Simulation summary

DFT-PBEsol predicts that PdNi2V (space group P4/mmm) has a total magnetic moment per atom of 0.27 μ_B/atom.
hybrid DFT (HSE06) predicts that SnMnNa2STe3 (space group Cm) has a total magnetic moment per atom of 0.59 μ_B/atom.
DFT-PBEsol predicts that Rh2MnTa (space group P4/mmm) has a total magnetic moment per atom of 0.54 μ_B/atom.
DFT-PBEsol predicts that AlMnTe (space group F-43m) (remark: not the ground state) has a total magnetic moment per atom of 1.24 μ_B/atom.
DFT (LDA) gives MnSr2O3 (space group Immm) (ε_[010] = -0.5%, uniaxial) a total magnetic moment per atom of 0.56 μ_B/atom.
HISS gives V2ZrS2Se4 (space group C2) a total magnetic moment per atom of 0.24 μ_B/atom.
DFT (r2SCAN) gives RbCeS2 (space group R-3m) (-1.2% uniaxial strain along [1-100]) a total magnetic moment per atom of 0.25 μ_B/atom.
MS-PBEl gives ScNb2Mn3 (space group P4/mmm) (remark: doubtful: it relaxed to a cell whose proportions differ from the given one's by over 8%) a total magnetic moment per atom of 0.77 μ_B/atom.
hybrid DFT (HSE06) gives FeBaO3 (space group Pm-3m) (-0.75% equibiaxial strain in (001)) a total magnetic moment per atom of 0.80 μ_B/atom. In the lab, unstrained FeBaO3 (cubic perovskite, Pm-3m) shows a saturation moment per atom of 0.7 μB (powder, in a saturating field, magnetisation).
hybrid DFT (HSE06) predicts that AlCoMn2 (space group F-43m) (ε_[001] = +0.5%, uniaxial) has a total magnetic moment per atom of 2.02 μ_B/atom. As measured, unstrained AlCoMn2 (inverse Heusler, F-43m) has a saturation moment per atom of 0.5 μB.
hybrid DFT (HSE06) predicts that ZnPt2Fe (space group P4/mmm) has a total magnetic moment per atom of 0.96 μ_B/atom.
HSE03 gives Ni2CoPt6Zn3 (space group C2/m) (at the lattice parameters of Mg3Pt6CoNi2) a total magnetic moment per atom of 0.46 μ_B/atom.
hybrid DFT (HSE06) predicts that AlRuSr2O6 (space group Fm-3m) (+1.5% equibiaxial strain in (001)) (remark: not the ground state) has a total magnetic moment per atom of 0.30 μ_B/atom.
optB88-vdW predicts that ZnFeZr2 (space group P4/mmm) has a total magnetic moment per atom of 0.11 μ_B/atom.
hybrid DFT (HSE06) predicts that Ni10SiGe (space group P-1) has a total magnetic moment per atom of 0.54 μ_B/atom.
DFT (r2SCAN) gives TiTa4C2N3 (space group P3m1) a total magnetic moment per atom of 0.07 μ_B/atom.